Within GGA-PBE, MnHoO3 (space group P6_3cm, #185) is found to have an isotropic shear modulus of 72.5 GPa, an isotropic Young's modulus of 188 GPa, an isotropic Poisson's ratio of 0.299, an elastic constant C11 of 215 GPa, an elastic constant C12 of 102 GPa and an elastic constant C13 of 122 GPa. In2SrAs2 (space group P6_3/mmc, #194) was studied in RPBE, where its isotropic shear modulus equals 26.3 GPa, its isotropic Young's modulus equals 64.1 GPa, its isotropic Poisson's ratio equals 0.217, its elastic constant C11 equals 73.6 GPa, its elastic constant C12 equals 17.7 GPa and its elastic constant C13 equals 20.5 GPa. rock-salt EuSe (space group Fm-3m, #225) was studied in rVV10, where its isotropic shear modulus equals 32.7 GPa, its isotropic Young's modulus equals 80.1 GPa, its isotropic Poisson's ratio equals 0.224, its elastic constant C11 equals 125 GPa, its elastic constant C12 equals 9.7 GPa and its elastic constant C13 equals 9.7 GPa. In the lab, it shows a C11 of 116 GPa (cubic, 77 K) and a C12 of 12 GPa (cubic, 77 K). Within HSE06+D3, AlYO3 (space group Pnma, #62) is found to have an isotropic shear modulus of 133 GPa, an isotropic Young's modulus of 332 GPa, an isotropic Poisson's ratio of 0.249, an elastic constant C11 of 332 GPa, an elastic constant C12 of 141 GPa and an elastic constant C13 of 141 GPa. half-Heusler CoHfSb was studied in AM05, where its isotropic shear modulus equals 91.4 GPa, its isotropic Young's modulus equals 230 GPa, its isotropic Poisson's ratio equals 0.256, its elastic constant C11 equals 304 GPa, its elastic constant C12 equals 83.2 GPa and its elastic constant C13 equals 83.2 GPa. Experiment gives it a Young's modulus of 192 GPa (sound velocities). Within GGA-PBEsol, zinc-blende InSb (space group F-43m, #216) is found to have an isotropic shear modulus of 20.9 GPa, an isotropic Young's modulus of 53.9 GPa, an isotropic Poisson's ratio of 0.290, an elastic constant C11 of 61.2 GPa, an elastic constant C12 of 33.5 GPa and an elastic constant C13 of 33.5 GPa. Experimentally, InSb (F-43m) has a shear modulus of 24.2 GPa (zincblende, isotropic polycrystal average), a Young's modulus of 61.9 GPa (zincblende, isotropic polycrystal average), a Poisson's ratio of 0.298 (isotropic average of measured elastic constants), a C11 of 69.18 GPa (zincblende, extrapolated to 0 K from 4.2 K, at 10 MHz, ultrasound) and a C12 of 36.7 GPa (zincblende, 298 K). Within r²SCAN+D3, Eu3Fe5O12 (space group Ia-3d) is found to have an isotropic shear modulus of 72.1 GPa, an isotropic Young's modulus of 187 GPa, an isotropic Poisson's ratio of 0.299, an elastic constant C11 of 259 GPa, an elastic constant C12 of 104 GPa and an elastic constant C13 of 104 GPa. In the lab, Eu3Fe5O12 (Ia-3d) shows a shear modulus of 74.5 GPa (garnet, 298 K, Hill average of single-crystal stiffnesses), a Young's modulus of 192.6 GPa (garnet, 298 K, Hill average of single-crystal stiffnesses), a Poisson's ratio of 0.293 (garnet, 298 K, Hill average of single-crystal stiffnesses), a C11 of 251 GPa (garnet, single crystal, 300 K) and a C12 of 107 GPa (garnet). Within BLYP, VErO4 (space group I4_1/amd, #141) is found to have an isotropic shear modulus of 51.1 GPa, an isotropic Young's modulus of 135 GPa, an isotropic Poisson's ratio of 0.322, an elastic constant C11 of 227 GPa, an elastic constant C12 of 43.9 GPa and an elastic constant C13 of 81.5 GPa. As measured, it has a C11 of 256.6 GPa (Brillouin scattering), a C12 of 53 GPa (Brillouin scattering) and a C13 of 79 GPa (Brillouin scattering). Within r²SCAN+D4, CsCl-type AgLa (space group Pm-3m, #221) is found to have an isotropic shear modulus of 18.3 GPa, an isotropic Young's modulus of 49.6 GPa, an isotropic Poisson's ratio of 0.354, an elastic constant C11 of 73.9 GPa, an elastic constant C12 of 48.0 GPa and an elastic constant C13 of 48.0 GPa. Measurements on AgLa (Pm-3m) find a C11 of 60.3 GPa (270 K, elastic constant measurement) and a C12 of 43.2 GPa (270 K, elastic constant measurement). geikielite (MgTiO3) (space group R-3) was studied in r²SCAN+D4, where its isotropic shear modulus equals 96.7 GPa, its isotropic Young's modulus equals 246 GPa, its isotropic Poisson's ratio equals 0.273, its elastic constant C11 equals 349 GPa, its elastic constant C12 equals 148 GPa and its elastic constant C13 equals 93.0 GPa. rock-salt CaO (space group Fm-3m) was studied in SCAN, where its isotropic shear modulus equals 83.0 GPa, its isotropic Young's modulus equals 202 GPa, its isotropic Poisson's ratio equals 0.217, its elastic constant C11 equals 237 GPa, its elastic constant C12 equals 60.4 GPa and its elastic constant C13 equals 60.4 GPa. Measurements on it find a shear modulus of 81 GPa, a Young's modulus of 200 GPa (ceramic), a Poisson's ratio of 0.218 (rock salt, single crystal, 298 K, Hill average from single-crystal constants, ultrasonic pulse), a C11 of 222 GPa (298 K) and a C12 of 62 GPa. NASICON-type RbTi2P3O12 was studied in r²SCAN+D3, where its isotropic shear modulus equals 62.1 GPa, its isotropic Young's modulus equals 160 GPa, its isotropic Poisson's ratio equals 0.291, its elastic constant C11 equals 178 GPa, its elastic constant C12 equals 73.0 GPa and its elastic constant C13 equals 111 GPa.